Calculated properties

[r2SCAN+rVV10] CuTe (space group P4₂/mnm): mean atomic volume = 23.6 Å^3/atom; vs lab value: CuTe (Pmmn): volume 22.45 Å³/atom (diffraction)